Within r2SCAN+rVV10, Cu2AsF in Cmcm is found to have a formation enthalpy of -0.5 eV/atom.
monoclinic RuAu₂O₆ in No. 11 was studied in r2SCAN, where its formation enthalpy equals -0.4 eV/atom.
monoclinic Ir₃WSi₄ in No. 8 was studied in r2SCAN, where its formation enthalpy equals -0.5 eV/atom.
orthorhombic praseodymium trihydride (PrH₃) in No. 58 was studied in PBEsol, where its formation enthalpy equals -0.6 eV/atom.
Within r2SCAN, monoclinic WY₂BaTe₆ in No. 11 is found to have a formation enthalpy of -1.2 eV/atom.
tetragonal BiCuSb₂ in No. 129 was studied in r2SCAN+rVV10, where its formation enthalpy equals 0.2 eV/atom.
monoclinic Os₂Ca₂O₇ in No. 5 was studied in r2SCAN, where its formation enthalpy equals -2.0 eV/atom.
Ti4Fe3Rh4Sn4 in P-43m was studied in r2SCAN, where its formation enthalpy equals -0.5 eV/atom.
Within r2SCAN, orthorhombic ZnFe₆ in No. 69 is found to have a formation enthalpy of 0.0 eV/atom.
Within r2SCAN+rVV10, trigonal SnBiYO₆ in No. 150 is found to have a formation enthalpy of -2.1 eV/atom.
triclinic NiSi₂O₅ in No. 2 was studied in r2SCAN+U, where its formation enthalpy equals -2.5 eV/atom.
Within r2SCAN, monoclinic CuVSi in No. 15 is found to have a formation enthalpy of -0.3 eV/atom.
Within r2SCAN, tetragonal Mn₂ThGe₂ in No. 139 is found to have a formation enthalpy of -0.6 eV/atom.
When ScRh3 (Pm-3m) is measured, the formation enthalpy is -206.8 kJ/mol (powder, direct synthesis calorimetry). ScRh3 in Pm-3m was studied in r2SCAN, where its formation enthalpy equals -0.6 eV/atom.
orthorhombic Ge₂Bi₅ in No. 59 was studied in r2SCAN+rVV10, where its formation enthalpy equals 0.1 eV/atom.
Within r2SCAN, trigonal W₂HfO₆ in No. 162 is found to have a formation enthalpy of -2.5 eV/atom.